compound, space group, case, functional, remark, result, experiment
CsLiH4SO5, "Cm, monoclinic", +3% isotropic strain within the (001) plane, PBE, -, volume 13.7 Å³ per atom, unstrained CsLiH4SO5 (Cm): volume 12.84 Å³/atom (diffraction)
8H-zinc sulfide, -, -1.5% isotropic strain within the (0001) plane, HSE06@PBE, -, calculated band gap 3.44 eV, "unstrained ZnS (8H, P63mc): band gap 3.83 eV"
GaAlPSb, "Pmm2, orthorhombic", -, PBE, -, lowest optical phonon at the zone centre (negative if imaginary) 75.85 cm⁻¹, -
W2TeO9, "Cmmm, orthorhombic", "+4.5% shear, axes [001] and [010]", PBE0@PBE, -, calculated band gap 2.87 eV, -
Ga2AlPAs2, P3m1, +2.4% uniaxial strain along [0001], PBE, -, calculated smallest direct gap 0.650 eV, -
TiWAl4, "F222, orthorhombic", -, LDA, -, net moment 0.00 μB per atom, -
AlCu, "Cmmm, orthorhombic", -, PBEsol, -, density of states within about 0.2 eV of the Fermi level 0.259 states/eV per atom; mean Fermi velocity 8.663 10⁵ m/s, -
TaNbC, "P3m1, trigonal", -, PBEsol, -, volume 13.7 Å³ per atom, -
molybdenum trioxide, -, two-dimensional crystal, PBEsol, -, hole mass (harmonic mean over directions) 1.183 m_e, -
CaPbTi2O6, "P4/mmm, tetragonal", -, PBEsol, -, volume 11.7 Å³ per atom, -
K2RbBiF6, "Fm-3m, cubic", -, LDA, -, calculated band gap 4.00 eV, -
3R-gallium selenide, -, +2% isotropic strain within the (0001) plane, PBE+D3(BJ), -, lattice constant a 3.855 Å; lattice constant c 23.47 Å; density 4.904 g/cm³; mean distance to the nearest neighbour 2.479 Å; shortest distance from Ga to its first shell of neighbours 2.454 Å; longest distance from Ga to its first shell of neighbours 2.504 Å, "unstrained GaSe (3-layer polytype, R3m): a = 3.755, c = 23.92 Å; unstrained GaSe (hexagonal, P63/mmc): density 5.03 g/cm³"
InAlSb2, "P-4m2, tetragonal", -, PBE, -, bulk modulus 43 GPa, -
Ta4CN, P31m, -, PBEsol, -, energy of formation -0.86 eV per atom, -
HfSSe, "P3m1, trigonal", uniaxially strained by -0.75% along [1-100], rev-vdW-DF2, without LO-TO splitting, top optical phonon 303 cm⁻¹, -
vanadium diphosphide, "C2/m, monoclinic", -, SevenNet-0 (machine-learned potential), -, volume 13.7 Å³ per atom, -
SnSiO4, "I41md, tetragonal", +1.2% isotropic strain within the (001) plane, r2SCAN, -, strain normal to the (001) plane -0.605 %, -
Hg2NiNb2O8, "C2/c, monoclinic", -, PBE+U, -, lattice constant a 19.99 Å; lattice constant b 6.285 Å; lattice constant c 5.392 Å; β of the conventional cell 90.70 °, -
TaNiAl2, "I4/mmm, tetragonal", -, PET-OMat-S (machine-learned potential), -, bulk modulus 139 GPa, -
Ca3HgO4, "P4/mmm, tetragonal", -, PBE, -, mean electron mass 0.33 electron masses, -
LaYNb2O8, "C2, monoclinic", -, PBE, doubtful: it includes the strain energy of another functional's geometry, energy of formation -3.17 eV per atom, -
MoSn3S8, "R-3m, rhombohedral", -, PBE, not the ground state; without LO-TO splitting, top optical phonon 311 cm⁻¹, -
ferroelectric lithium tantalate, -, uniaxially strained by +1.6% along [0001], PET-OMat-S (machine-learned potential), -, "energy relative to the unstrained cell 1.929 meV/atom; uniaxial stress, positive in tension 3.513 GPa", -
Ge5Si7, "P3m1, trigonal", uniaxially strained by +1% along [1-100], GFN1-xTB (tight binding), -, "energy relative to the unstrained cell 0.804 meV/atom; uniaxial stress, positive in tension 1.113 GPa", -
cesium selenide, "P63/mmc, hexagonal", under 0.5 GPa pressure, rVV10, -, volume 39.9 Å³ per atom, -
Ga2O3, C2/c, on the lattice of Al2O3, PBE0@PBE, -, calculated band gap 5.23 eV, unstrained Ga2O3 (C2/m): band gap 4.9 eV (direct)
Mo2RuCo, "P3m1, trigonal", -, PBEsol, -, energy of formation 0.20 eV per atom, -
LiNbS3, "R3c, rhombohedral", -, vdW-DF-cx, -, calculated smallest direct gap 1.051 eV, -
CuPt-ordered InAlP2, R3m, at 1 GPa, MACE-MPA-0 (machine-learned potential), -, volume 23.3 Å³ per atom, -
anatase-type tin dioxide, -, -, SevenNet-0+D3(BJ) (machine-learned potential), without LO-TO splitting, top optical phonon 696 cm⁻¹, "SnO2 (rutile, P42/mnm): highest zone-centre phonon 777 cm⁻¹ (single crystal, B2g mode)"
Sr2RuSnO6, P4/mmm, -, PBE, not the ground state, energy of formation -1.95 eV per atom, -
KAg2PS4, "I-42m, tetragonal", -, PBE0, -, calculated band gap 2.81 eV, "band gap 2.92 eV (powder, optical absorption edge)"